Compound  Space group  System  measured  Method  Result
wurtzite indium monoarsenide  P63mc  uniaxial strain ε = -2% along [1-100]  unstrained InAs (sphalerite, F-43m): density = 5.66 g/cm³; unstrained InAs (wurtzite, P63mc): a = 4.274 Å  PBE  lattice constant a 4.312 Å; lattice constant c 7.197 Å; density 5.364 g/cm³; ⟨d_NN⟩ 2.660 Å; smallest first-neighbour distance of arsenic 2.660 Å; maximum first-shell As–neighbour separation r_max 2.685 Å
ordered Ga0.5Al0.5N  Pmn21  -  -  PBEsol  lattice constant a 3.146 Å; b lattice parameter 5.447 Å; lattice constant c 5.093 Å; density 4.745 g/cm³; ⟨d_NN⟩ 1.902 Å; smallest first-neighbour distance of nitrogen 1.886 Å
Zr4Co2B  Fd-3m  -  -  PBE  lattice constant a 12.40 Å
RbFe2S3  Cmcm  -  a = 9.22, b = 11.243, c = 5.445 Å (powder X-ray diffraction, on the paper's own axes)  PBE  lattice constant a 9.177 Å; b lattice parameter 11.57 Å; lattice constant c 5.175 Å; density 3.546 g/cm³; ⟨d_NN⟩ 2.359 Å; smallest first-neighbour distance of sulfur 2.134 Å
WVS2Se2  P3m1  (0001)-plane biaxial strain: +1.2%  -  rev-vdW-DF2  lattice constant a 3.276 Å; lattice constant c 12.40 Å; density 6.581 g/cm³; ⟨d_NN⟩ 2.438 Å; smallest first-neighbour distance of tungsten 2.429 Å; maximum first-shell W–neighbour separation r_max 2.549 Å
GeSc2TiO6  R3  -  -  LDA  lattice constant a 5.236 Å; lattice constant c 14.34 Å; density 4.484 g/cm³; ⟨d_NN⟩ 1.981 Å; smallest first-neighbour distance of oxygen 1.873 Å; maximum first-shell O–neighbour separation r_max 2.168 Å
Mo3SnS8  Imm2  (010)-plane biaxial strain: +0.75%  -  PBE+D3(BJ)  lattice constant a 3.251 Å; b lattice parameter 23.74 Å; lattice constant c 5.840 Å; density 4.885 g/cm³; ⟨d_NN⟩ 2.430 Å; smallest first-neighbour distance of sulfur 2.407 Å
NdCo4Ga  P6/mmm  -  -  PBE  lattice constant a 8.719 Å; lattice constant c 4.018 Å